Calculated properties

[PBE] tetragonal Sn2CaSrO6 (P4/mmm, No. 123): density = 5.613 g/cm³, mean distance to the nearest neighbour = 2.211 Å, lattice constant a = 5.779 Å, lattice constant c = 4.085 Å, mean distance from the Sn site to its 6 nearest neighbours = 2.043 Å
[MACE-MPA-0 (machine-learned potential)] ScFe5 (P6/mmm): elastic constant C44 = 80.62 GPa, Poisson's ratio (Hill average) = 0.236, longitudinal speed of sound in a polycrystal = 5.906 km/s, transverse speed of sound in a polycrystal = 3.472 km/s, elastic Debye temperature = 480.1 K
[PBEsol] cubic strontium fluoride: lowest optical phonon at the zone centre (negative if imaginary) = 216.7 cm⁻¹, mean electronic relative permittivity = 2.280, long-wavelength refractive index (mean over directions) = 1.510, birefringence (extraordinary less ordinary index) = 0.000 [measured: electronic permittivity = 2.08 (square of refractive index, labelled sodium D line), refractive index = 1.442 (C1, at 589 nm)]
[LDA] yavapaiite-type MoBaP2O8, under biaxial strain of +2% in the (001) plane, other dimensions fixed: largest spin moment on one atom = 1.554 μB [measured: MoBaP2O8 (C2/m): ordered moment = 1.42 μB (for Mo, with a calculated covalent form factor, at 1.5 K, by neutron diffraction, on a powder)]
[RPBE] VSTe, 2D sheet (remark: doubtful): density of states within about 0.2 eV of the Fermi level = 0.698 states/eV per atom, spin polarisation near the Fermi level = 79.29 %
[PBE0@PBE] orthorhombic LaAlO3 (LAO) (Imma, No. 74): calculated smallest direct gap = 6.372 eV [measured: LaAlO3 (R-3c): band gap = 5.6 eV (single crystal, optical measurement)]
[AM05] 4H-zinc sulphide, ε_biax = +1.6% in the (0001) plane: volume = 19.5 Å³ per atom [measured: unstrained ZnS (4-layer polytype, P63mc): volume = 19.81 Å³/atom (diffraction)]
[WC] cubic Ba2ZnWO6 (barium zinc tungstate) (Fm-3m, No. 225), uniaxially strained by +2.4% along [110], zero transverse strain: hole mass (harmonic mean over directions) = 1.562 m_e, energy relative to the unstrained cell = 5.301 meV/atom, uniaxial stress, positive in tension = 5.259 GPa